Computed values

1. monoclinic Ni1 Pd1 Pt2 Zr4 [No. 6], (001) in-plane biaxial strain of +0.8%: DFT (r2SCAN) D(E) averaged from about 0.2 eV below to about 0.2 eV above E$_F$ 0.703 states/eV per atom, energy relative to the unstrained structure 1.165 meV atom⁻¹, average in-plane stress (σ$_{xx}$ + σ$_{yy}$)/2 (tensile > 0) 1.320 GPa
2. Ti5Al4 [P63/mcm], on the lattice of Zr5Al4: DFT (PBEsol) D(E) averaged from about 0.4 eV below to about 0.4 eV above E$_F$ 1.206 states/eV per atom, near-E$_F$ spin polarization -1.29 %, max. atomic spin moment m$_s$ 0.257 μB
3. V2Pt3Zn [P4/mmm], +1.6% biaxial strain in the (110) plane, other dimensions held: DFT (r2SCAN) D(E) averaged from about 0.2 eV below to about 0.2 eV above E$_F$ 0.584 states/eV per atom, energy relative to the unstrained structure 10.88 meV atom⁻¹, average in-plane stress (σ$_{xx}$ + σ$_{yy}$)/2 (tensile > 0) 7.392 GPa
4. monoclinic sulphur dioxide [No. 4]: SevenNet-l3i5+D3(BJ) (machine-learned potential) (remark: doubtful: it relaxed to a cell whose proportions differ from the given one's by over 8%) formation energy -1.1 eV per atom
5. rhombohedral Ga1 Mn1 Rh1 Ru1 [No. 160]: hybrid DFT (HSE06) D(E) averaged from about 0.4 eV below to about 0.4 eV above E$_F$ 0.318 states/eV per atom, max. atomic spin moment m$_s$ 4.029 μB
6. alpha-tetrafluoromethane, under an applied pressure of 8 GPa: HSE06+D3 (remark: doubtful: two programs disagree under rVV10) lattice constant a 7.749 Å, relative volume change -28.94 % [experiment: CF4 (C2/c): a = 8.435, b = 4.32, c = 8.48 Å (diffraction, on the paper's own axes)]
7. Ag4Fe2Sn2Se7S [Pm]: DFT (LDA) D(E) averaged from about 0.4 eV below to about 0.4 eV above E$_F$ 0.441 states/eV per atom, max. atomic spin moment m$_s$ 3.028 μB
8. Hg2Cd4S3Se3 [P3m1], at 1 GPa: DFT (PBEsol) (remark: doubtful: the gap is so narrow that the bands may be crossed or inverted) computed electronic band gap 0.1 eV
9. ScInN2 [R-3m], on the lattice of YScN2: hybrid DFT (HSE06) computed smallest direct gap 2.861 eV
10. 2H-niobium disulphide: RPA@r2SCAN (remark: doubtful: a label or description may not fit the structure that was computed) formation energy -1.2 eV per atom [experiment: NbS2 (phase not stated): formation enthalpy -356 kJ/mol (298.15 K)]
11. cubic Cu1 V1 [No. 221]: DFT (PBEsol) formation energy 0.3 eV per atom
12. tetragonal Al1 In2 Sb3 [No. 139], uniaxial ε_[110] = +3%, ε$_⊥$ = 0: DFT (PBEsol) D(E) averaged from about 0.2 eV below to about 0.2 eV above E$_F$ 0.598 states/eV per atom, energy relative to the unstrained structure 7.765 meV atom⁻¹, uniaxial stress (tension positive) 2.970 GPa
13. trigonal Au3 Cu3 In5 Pd1 [No. 156]: PET-OMat-S (machine-learned potential) average volume per atom 20 Å3/atom
14. cubic Fe1 Mg1 Mn1 V1 [No. 216]: r2SCAN+rVV10 (remark: doubtful) average volume per atom 15 Å3/atom
15. wolframite nickel(II) tungstate: DFT (r2SCAN) (remark: not the ground state) max. atomic spin moment m$_s$ 1.677 μB [experiment: ordered moment 2.25 μB (single crystal, for Ni, single-crystal neutron diffraction)]
16. monoclinic Cu2 Hg1 S2 Se1 Si1 Te1 [No. 8]: DFT (r2SCAN) G$_H$ 24.38 GPa, E$_{VRH}$ 64.87 GPa, Voigt-Reuss-Hill Poisson ratio ν$_{VRH}$ 0.331, longitudinal acoustic velocity (polycrystalline average) 4.053 km/s, transverse sound velocity v$_t$ of the polycrystalline aggregate 2.039 km/s
17. Pb2ZnS2Se [Cmc21], -1% biaxial strain in the (001) plane: N12-SX computed electronic band gap 1.7 eV
18. In2Pb7 [P-31m], on the lattice of In2Sn7: DFT (r2SCAN) D(E) averaged from about 0.2 eV below to about 0.2 eV above E$_F$ 0.382 states/eV per atom
19. tetragonal As2 Ca2 Cs1 Rb1 [No. 99]: DFT (PBEsol) direction-averaged hole mass m$_h$ (harmonic mean) 0.810 m0
20. orthorhombic Mo9 Ta2 Ti1 [No. 71]: r2SCAN+SOC D(E) averaged from about 0.4 eV below to about 0.4 eV above E$_F$ 0.525 states/eV per atom
21. orthorhombic B2 Ni5 Pd1 [No. 71]: RPA@PBEsol (remark: doubtful: it includes the strain energy of another functional's geometry) formation energy -0.1 eV per atom
22. trigonal Al1 Ga2 N3 [No. 156]: GLLB-SC computed smallest direct gap 4.000 eV [experiment: Al1 Ga2 N3 (alloy, P63mc): band gap 4.09 eV (film, photoluminescence peak)]
23. tetragonal Ag8 Si1 [No. 139]: WC (remark: doubtful: the k-mesh, or the interpolation on it, may be too coarse) D(E) averaged from about 0.2 eV below to about 0.2 eV above E$_F$ 0.257 states/eV per atom
24. CsO2I [C2/c]: DFT (r2SCAN) longitudinal acoustic velocity (polycrystalline average) 2.515 km/s, transverse sound velocity v$_t$ of the polycrystalline aggregate 1.419 km/s, Debye temperature from elastic constants 161.8 K